1. CuGaCl<sub>4</sub> in I-4, +2% biaxial strain in the (001) plane, other dimensions held: MS2 computed smallest direct gap 2.279 eV
2. zinc blende aluminium nitride, -1% uniaxial strain along [111]: LDA computed smallest direct gap 4.636 eV [lab value: AlN (F-43m): smallest direct gap 5.93 eV (film, spectroscopic ellipsometry)]
3. Au<sub>4</sub>H<sub>4</sub>SeS<sub>3</sub> in Cm: ωB97X computed smallest direct gap 6.617 eV
4. antiperovskite Rb<sub>3</sub>OBr: r2SCAN computed smallest direct gap 0.793 eV